Simulation summary

AgCd2TlSe4 in I-42m / PBEsol / Hill-averaged shear modulus G_H: 13.81 GPa / aggregate Young's modulus Y (VRH): 37.97 GPa / elastic modulus C11: 60.89 GPa / elastic modulus C12: 45.98 GPa / elastic modulus C13: 45.25 GPa / elastic modulus C33: 60.62 GPa
moissanite-6H (SiC), +1% biaxial strain parallel to (10-10) / Tersoff (force field) / volume: 10.3 Å^3/atom; vs expt.: unstrained SiC (6-layer polytype, P63mc): volume = 10.36 Å³/atom (diffraction)
sinoite (Si2N2O), +1.6% biaxial strain parallel to (100) / r²SCAN / volume: 12.2 Å^3/atom; vs expt.: unstrained Si2N2O (Cmc21): volume = 11.70 Å³/atom (diffraction)
BeHg2Zn2Se5 in I-4m2 / HSE06 / volume: 24.1 Å^3/atom
L1₁-ordered PtCu / r²SCAN / resistivity–mean free path product in the basal plane: 6.788 10⁻¹⁶ Ω m² / c-axis resistivity scaling figure of merit (ρ_0λ): 15.48 10⁻¹⁶ Ω m²
Ca3AgGa2 in P4/mmm / GAM / average DOS within approximately ±0.2 eV of the Fermi level: 0.533 states/eV per atom
Zr6Si2Al in P-62m, on the lattice of Zr6Ga2Al / HSE06 / average DOS within approximately ±0.2 eV of the Fermi level: 0.623 states/eV per atom
Ta3Sb in Pm-3m / LDA / volume: 17.8 Å^3/atom; vs expt.: Ta3Sb (Pm-3n): volume = 18.24 Å³/atom (diffraction)
Hf2Zr2C in P4/mmm / HSE06 (remark: doubtful: it includes the strain energy of another functional's geometry) / heat of formation: -0.27 eV/atom
KLaTe2 in R-3m / optB88-vdW / heat of formation: -1.58 eV/atom
MnPt8 in I4/mmm / vdW-DF-cx / average DOS within approximately ±0.2 eV of the Fermi level: 1.238 states/eV per atom / spin polarization ratio near the Fermi energy: 26.32 % / largest local magnetic moment (spin contribution): 3.749 μ_B
LaMoGeN in P4/nmm / TM / volume: 17.5 Å^3/atom
MoWSe2Te2 in P-6m2 / rVV10 / calculated band-gap energy: 0.68 eV
Be2Ge2P3As in C2 / PBEsol (remark: doubtful) / average electronic part of the relative permittivity: 11.35 / polarization-averaged long-wavelength refractive index: 3.368
AgIn in Amm2 / HSE06 / volume: 22.4 Å^3/atom
SeOF2 in P21/m / rVV10 (remark: without LO-TO splitting) / ω_max(Γ): 963 cm-1